Simulation summary

Au2Al2SSe3 (C2) by DFT-PBEsol (remark: doubtful) -> hole conductivity effective mass (directional harmonic mean) 0.896 m0
barium disilicide (P63/mmc) by DFT-HSE06 (remark: doubtful: it includes the strain energy of another functional's geometry) -> formation energy from the elements -0.38 eV per atom [observed: BaSi2 (Pnma): formation enthalpy = -140 kJ/mol (powder, Knudsen effusion vapour pressures)]
epsilon-indium monoselenide (P-6m2), +1% axial strain in the [11-20] direction by MACE-MPA-0+D3(BJ) (machine-learned potential) (remark: without LO-TO splitting) -> highest-frequency Γ mode without LO–TO splitting 222 cm⁻¹ [observed: unstrained InSe (P-6m2): highest zone-centre phonon = 226 cm⁻¹ (Raman scattering)]
AlGa2ZnBa (I-4m2) by DFT-r2SCAN -> lattice parameter a 4.452 Å, c-axis length 11.15 Å, mass per unit volume 5.548 g/cc, average nearest-neighbor distance 2.810 Å
Al4In2N3As3 (P3m1) by DFT-r2SCAN -> formation energy from the elements -0.48 eV per atom
ordered InAs0.4Sb0.6 (R3m), (11-20) in-plane biaxial strain of -0.75% by PET-OMAD-S (machine-learned potential) -> volume 31.7 Å3/atom
Ni2PtW (I-4m2) by DFT-r2SCAN -> DOS within ~0.2 eV of EF 0.623 states/eV per atom, ⟨vF⟩ 3.324 10⁵ m/s
ZnGePAs (Cc) by DFT-HSE06 -> mean As–neighbor distance (4 nearest neighbors) 2.450 Å
TiWSi2O8 (Imm2) by HISS -> volume 9.2 Å3/atom
ordered Si0.125Ge0.875 (P-4m2) by DFT-HSE06 -> lowest zone-centre optic mode frequency (negative when imaginary) 75.32 cm⁻¹
zirconium tetrafluoride (Fdd2) by DFT-PBEsol (remark: without LO-TO splitting) -> highest-frequency Γ mode without LO–TO splitting 657 cm⁻¹
ordered Mg0.75Zn0.25O (Cmmm), (001) in-plane biaxial strain of +1.2% by HSE06+BSE -> index of refraction n at a wavelength of 589 nm accounting for electron-hole attraction 1.909
ScYLi2I8 (C2/m) by evGW+BSE -> EB of the lowest-lying direct exciton 0.874 eV, lowest bright exciton energy 4.075 eV, index of refraction n at a wavelength of 589 nm accounting for electron-hole attraction 1.987
B5N4Sb (Imm2), on the lattice of B5N4As by DFT-PBEsol -> DOS within ~0.2 eV of EF 0.102 states/eV per atom
AuNa2H5 (I4mm) by PET-OMAD-S (machine-learned potential) -> incompressibility 20 GPa
MgCdSe2 (R3m) by DFT-PBEsol -> lowest zone-centre optic mode frequency (negative when imaginary) 41.74 cm⁻¹, average κL at room temperature 6.893 W/mK, phonon thermal conductivity perpendicular to the c-axis at room temperature 7.441 W/mK, average lattice thermal conductivity of the isotopically pure crystal at room temperature 7.094 W/mK